Computed values

- InNiVBr6 in P312: PBEsol+DMFT (remark: not the ground state) largest lasting magnetic moment of any d shell in the paramagnetic regime 2.979 μ_B, largest instantaneous d-electron local moment 3.119 μ_B
- AlB₂N₃ in Imm2, uniaxial strain ∥ [010]: -1.5%: PBEsol (remark: without LO-TO splitting) top zone-centre optical mode 955 1/cm
- SbPSSe₂ in Cm: rVV10 (remark: doubtful: the cell and its end members may not have kept one structure) excess enthalpy over a mechanical mixture of C2/m P₂SSe₂ and C2/m Sb₂SSe₂ 38.26 meV per atom
- SrZrO3 in Imma: PBEsol (remark: without LO-TO splitting) top zone-centre optical mode 788 1/cm
- AlAsSe₃ in C2/m: rVV10 frequency of the lowest Γ-point optical mode (negative values denote imaginary frequencies) 41.80 1/cm
- Zn2SbBr in P-4m2: DD-RSH-CAM theoretical minimum direct energy gap 1.873 eV
- SnSiC₂ in Cm: PET-OMat-S (machine-learned potential) highest zone-center phonon frequency of the computed cell 970.0 1/cm, excess enthalpy over a mechanical mixture of Imm2 SiC and Imm2 SnC 93.73 meV per atom
- tetragonal TiPbO₃ in P4mm: PET-OMat-S (machine-learned potential) (remark: doubtful: it relaxed to a cell whose proportions differ from the given one's by over 8%) average volume per atom 14 Å^3/atom [measured: volume 12.67 Å³/atom (158 K, diffraction)]